DFT results

rhombohedral In7P2As5 (#160) by PBEsol0 → calculated largest eigenvalue gap in the neighborhood of the Fermi level 1.012 eV, calculated HOMO-LUMO gap 1.012 eV
rhombohedral Ru4GeSi3 (#146) by HSE06@PBE → calculated largest eigenvalue gap in the neighborhood of the Fermi level 0.686 eV, calculated HOMO-LUMO gap 0.686 eV
rhombohedral ScZnInO4 (#160), substitutional B impurity at the Zn site, substituted fraction x = 1/4 by HSE → calculated largest eigenvalue gap in the neighborhood of the Fermi level 2.960 eV, calculated HOMO-LUMO gap 0.000 eV
GeSi3 (P3m1), Al substituting for Si (site 8 of 9), 1 in 36 by r²SCAN → calculated largest eigenvalue gap in the neighborhood of the Fermi level 0.646 eV, calculated HOMO-LUMO gap 0.000 eV
monoclinic In4GaAlP6 (#6) by HSE06@PBE → calculated largest eigenvalue gap in the neighborhood of the Fermi level 1.517 eV, calculated HOMO-LUMO gap 1.517 eV
trigonal magnesium phosphide (#164), neutral P self-interstitial, calculated in a cell of 30 atoms by HSE (remark: doubtful) → calculated largest eigenvalue gap in the neighborhood of the Fermi level 1.206 eV, total spin moment m_s of the cell 1 μ_B; vs experiment: undoped Mg3P2 (Ia-3): band gap 1.6 eV (approximate value)
rhombohedral GeSi4 (#166) by GFN1-xTB (tight binding) → calculated largest eigenvalue gap in the neighborhood of the Fermi level 0.405 eV, calculated HOMO-LUMO gap 0.405 eV; vs experiment: Si0.8Ge0.2 (alloy, amorphous): optical gap 1.62 eV (film, hydrogenated (a-Si1-xGex:H), glow discharge)
GaAl2N3 (Cm) by GGA-PBEsol → calculated largest eigenvalue gap in the neighborhood of the Fermi level 3.197 eV, calculated HOMO-LUMO gap 3.197 eV; vs experiment: GaAl2N3 (alloy, P63mc): band gap 4.87 eV (film, optical transmittance and reflectance)
monoclinic Na2CuF4 (#14), neutral O interstitial defect, calculated in a cell of 28 atoms by HSE (remark: doubtful) → calculated largest eigenvalue gap in the neighborhood of the Fermi level 1.853 eV
indium monotelluride, substitutional Hg impurity at the In site in a sheet, substituted fraction x = 1/18 by HSEsol → calculated largest eigenvalue gap in the neighborhood of the Fermi level 1.549 eV, calculated HOMO-LUMO gap 0.265 eV, largest local spin magnetic moment μ_spin 0.067 μ_B
BaTiO3 (Pmm2), under +0.8% of biaxial strain in the (100) plane by LDA+U → calculated largest eigenvalue gap in the neighborhood of the Fermi level 2.107 eV, calculated HOMO-LUMO gap 2.107 eV; vs experiment: BaTiO3 (P4mm): band gap 3.3 eV (n-type)
monoclinic WMoO6 (#7) by GGA-PBE → calculated largest eigenvalue gap in the neighborhood of the Fermi level 1.866 eV, calculated HOMO-LUMO gap 1.866 eV
cubic Mg3ZnO4 (#221), neutral Mg vacancy defect, calculated in a cell of 32 atoms by PBE0 (remark: doubtful: the moment doesn't fit the electron count, so bands are partly filled on this k-mesh) → calculated largest eigenvalue gap in the neighborhood of the Fermi level 4.246 eV, calculated HOMO-LUMO gap 0.000 eV, total spin moment m_s of the cell 0.750 μ_B, largest local spin magnetic moment μ_spin 0.116 μ_B
hexagonal Ga2TeSe (#187) by GLLB-SC → calculated largest eigenvalue gap in the neighborhood of the Fermi level 0.579 eV, calculated HOMO-LUMO gap 0.579 eV; vs experiment: GaTe0.5Se0.5 (alloy, monoclinic, C2/m): band gap 1.8 eV (nanostructure, photoluminescence)
2H-lead(II) iodide, at a (0001) biaxial strain of -3% by GGA-PBE → calculated largest eigenvalue gap in the neighborhood of the Fermi level 2.282 eV, calculated HOMO-LUMO gap 2.282 eV; vs experiment: unstrained PbI2 (P-3m1): band gap 2.34 eV (298 K)
Sc3In2N5 (C2/m) by WC → calculated largest eigenvalue gap in the neighborhood of the Fermi level 1.127 eV, calculated HOMO-LUMO gap 1.127 eV
α-silicon nitride by HSE06+D3(BJ) → calculated largest eigenvalue gap in the neighborhood of the Fermi level 6.126 eV, calculated HOMO-LUMO gap 6.126 eV; vs experiment: optical gap 5.6 eV (powder, diffuse reflectance edge)
BiVO4 (Pbcn), neutral O vacancy (2-fold site), 48-atom cell by HSE (remark: doubtful) → calculated largest eigenvalue gap in the neighborhood of the Fermi level 1.123 eV
W3S4Se2, Sb substituting for Se in a sheet, 12.5% Sb by GGA-PBE → calculated largest eigenvalue gap in the neighborhood of the Fermi level 1.567 eV, calculated HOMO-LUMO gap 0.000 eV
rhombohedral GaAlO3 (#155) by HSE → calculated largest eigenvalue gap in the neighborhood of the Fermi level 5.931 eV, calculated HOMO-LUMO gap 5.931 eV; vs experiment: GaAlO3 (alloy, R-3c): band gap 6.45 eV (film, XPS energy-loss onset)
GeSb2STe3, free-standing 2D crystal by vdW-DF-C09 → calculated largest eigenvalue gap in the neighborhood of the Fermi level 0.248 eV, calculated HOMO-LUMO gap 0.248 eV
ferroelectric orthorhombic hafnia by GGA-PBEsol → calculated largest eigenvalue gap in the neighborhood of the Fermi level 4.343 eV, calculated HOMO-LUMO gap 4.343 eV; vs experiment: HfO2 (phase not stated): band gap 5.8 eV (approximate value)
orthorhombic HZO (#31) by GLLB-SC → calculated largest eigenvalue gap in the neighborhood of the Fermi level 6.823 eV, calculated HOMO-LUMO gap 6.823 eV
tetragonal calcium acetylide (#139), neutral Ca vacancy defect, calculated in a cell of 48 atoms by PBEsol+D3(BJ) → calculated largest eigenvalue gap in the neighborhood of the Fermi level 1.291 eV, calculated HOMO-LUMO gap 0.000 eV
B-type yttria, neutral O vacancy defect (site 3 of 5), calculated in a cell of 30 atoms by HSEsol → calculated largest eigenvalue gap in the neighborhood of the Fermi level 3.500 eV, calculated HOMO-LUMO gap 1.683 eV; vs experiment: undoped Y2O3 (Ia-3): band gap 5.6 eV (approximate)
tungsten sulfoselenide, substitutional As impurity at the Se site in a sheet, dopant: As, 25% by PBE+rVV10L → calculated largest eigenvalue gap in the neighborhood of the Fermi level 1.414 eV, calculated HOMO-LUMO gap 0.000 eV
rhombohedral Cd7S5Se2 (#160), neutral Cd vacancy defect (site 4 of 7), calculated in a cell of 42 atoms by LDA → calculated largest eigenvalue gap in the neighborhood of the Fermi level 0.442 eV, calculated HOMO-LUMO gap 0.000 eV
GeSiN2O (Cm), Ga substituting for Si, 25% Ga by PBE0 (remark: doubtful) → calculated largest eigenvalue gap in the neighborhood of the Fermi level 3.440 eV, total spin moment m_s of the cell 1 μ_B, largest local spin magnetic moment μ_spin 0.343 μ_B
monoclinic HfTi3O8 (#6), substitutional P impurity at the O site (site 5 of 8), substituted fraction x = 1/16 by GGA-PBE (remark: doubtful) → calculated largest eigenvalue gap in the neighborhood of the Fermi level 0.983 eV
trigonal InAl2P2As (#156), substitutional Cd impurity at the In site, dopant: Cd, 25% by GGA-PBE (remark: doubtful: the moment doesn't fit the electron count, so bands are partly filled on this k-mesh) → calculated largest eigenvalue gap in the neighborhood of the Fermi level 0.542 eV, calculated HOMO-LUMO gap 0.000 eV
rhombohedral NaLiNb2O6 (#146), substitutional Ti impurity at the Nb site (site 1 of 2), dopant: Ti, 12.5% by GGA-PBE → calculated largest eigenvalue gap in the neighborhood of the Fermi level 2.986 eV, calculated HOMO-LUMO gap 0.000 eV